Crystal  Symmetry  System  Theory  Remark  Result  experiment
Ni2Sn3  P63/mmc  -  r2SCAN meta-GGA  -  energy of formation -0.17 eV/atom  -
ordered Si0.4375Ge0.5625  P3m1  -  HISS+SOC  -  theoretical smallest direct gap 1.149 eV  -
Ta2CoAl3  R-3m  P = 10 GPa  DFT (PBEsol)  -  density of states within about 0.2 eV of the Fermi level 0.745 states/eV per atom; Drude plasma energy (mean over directions) 3.783 eV; Drude plasma energy (in the basal plane) 3.729 eV; Drude plasma energy (along c) 3.890 eV; resistivity times mean free path, ρλ (mean over directions) 12.05 10⁻¹⁶ Ω m²; resistivity times mean free path, ρλ (in the basal plane) 12.70 10⁻¹⁶ Ω m²  -
Ga2Al5As2Sb5  R3m  +1.2% uniaxial strain along [0001]  DFT (PBEsol)  -  lowest optical phonon at the zone centre (negative if imaginary) 28.79 cm⁻¹  -
CaYRu2Si2  P4mm  -  HSE06 hybrid DFT  -  theoretical band gap 0.00 eV  -
hcp iron  P63/mmc  -  EAM (force field)  without LO-TO splitting  top optical phonon 231 cm-1  -
Nb4CuIn  I422  -  SCAN+rVV10  -  density of states within about 0.2 eV of the Fermi level 0.779 states/eV per atom  -
γ-GaSe  R3m  -  PET-OMAD-S+D3(BJ) (machine-learned potential)  -  energy of formation -0.52 eV/atom  GaSe (phase not stated): formation enthalpy -146.4 kJ/mol (298 K)
Ni2AuPb  P4/mmm  -  DFT-LDA  -  density of states within about 0.2 eV of the Fermi level 0.478 states/eV per atom; mean Fermi velocity 4.458 10⁵ m/s  -
ReB2-type RuB2  P63/mmc  -1% uniaxial strain along [0001]  DFT-LDA  -  density of states within about 0.2 eV of the Fermi level 0.342 states/eV per atom; energy relative to the unstrained cell 2.247 meV/atom; uniaxial stress, positive in tension -8.182 GPa  -
ordered Cd0.5Hg0.5Sn0.5Si0.5Bi2  I-4  -  r2SCAN meta-GGA  -  energy of formation 0.16 eV/atom  -
SrLaInSn  F-43m  -  r2SCAN meta-GGA  -  volume 31.9 Å³/atom  -
Mg3Hf4Zr2  P-1  P = 2 GPa  HSE06 hybrid DFT  -  theoretical band gap 0.00 eV  -
IrCu  P4/nmm  -  DFT (PBEsol)  without LO-TO splitting  top optical phonon 246 cm-1  -
BaSrZnP2  Cmc21  -  mBEEF  -  theoretical smallest direct gap 1.369 eV  -
Hf4ZnO2S  P-6m2  -  DFT (PBEsol)  without LO-TO splitting  top optical phonon 405 cm-1  -
In3SbSe2  I4/mmm  -  r2SCAN meta-GGA  -  energy of formation -0.43 eV/atom  -
ordered La2GaAl2Sn0.5Ge0.5  Imm2  -  DFT (PBEsol)  -  energy of formation -0.64 eV/atom  -
BiSbTe2Cl2  Pm  -  vdW-DF3-opt2  -  mean electron mass 0.17 m_e  -
ZrSnPtSe6  Cm  -  r2SCAN meta-GGA  -  hole mass (harmonic mean over directions) 0.504 m_e  -
Y2Al2Se  R-3m  -  HSE06 hybrid DFT  doubtful: it includes the strain energy of another functional's geometry  energy of formation -1.12 eV/atom  -
half-Heusler ZrPtSn  -  -  PET-OMAD-S (machine-learned potential)  without LO-TO splitting  top optical phonon 187 cm-1  -
platinum diphosphide  C2/c  -  DFT (PBEsol)  -  volume 16.5 Å³/atom  PtP2 (Pa-3): volume 15.40 Å³/atom (diffraction)
ordered NaMg0.5Zn0.5Sb0.25As0.75  Fmm2  -  HSE06 hybrid DFT  -  theoretical band gap 1.00 eV  -
TaMoSi  Ima2  -  DFT (PBEsol)  -  phonon-limited resistivity at 300 K 53.6 μΩ cm  -
CsHgInBr6  P312  -  DFT-LDA  -  elastic constant C33 15.83 GPa; elastic constant C44 6.94 GPa; Poisson's ratio (Hill average) 0.376; longitudinal speed of sound in a polycrystal 2.219 km/s; transverse speed of sound in a polycrystal 0.989 km/s; elastic Debye temperature 99.56 K  -
WAlO4  Cmmm  -3% uniaxial strain along [001]  PET-OMat-S (machine-learned potential)  doubtful: it relaxed to a cell whose proportions differ from the given one's by over 8%  energy relative to the unstrained cell 5.618 meV/atom; uniaxial stress, positive in tension -5.526 GPa  -
CsGaTe2  P-1  -  HSE06 hybrid DFT  doubtful: it includes the strain energy of another functional's geometry  energy of formation -0.85 eV/atom  -
LaYSn2  P4/mmm  -  WC  -  density of states within about 0.2 eV of the Fermi level 0.924 states/eV per atom  -
ordered Ga0.6Al0.4As0.2Sb0.8  Imm2  -1.5% uniaxial deformation along [010]  HSEsol  -  theoretical band gap 0.91 eV  -
Ag2PbBr4  C2/m  +1.5% biaxial strain in the (010) plane, other dimensions held  RS-DDH  -  theoretical smallest direct gap 4.331 eV  -
CaMgPt2Al  I-4m2  -  mBEEF  -  volume 19.4 Å³/atom  -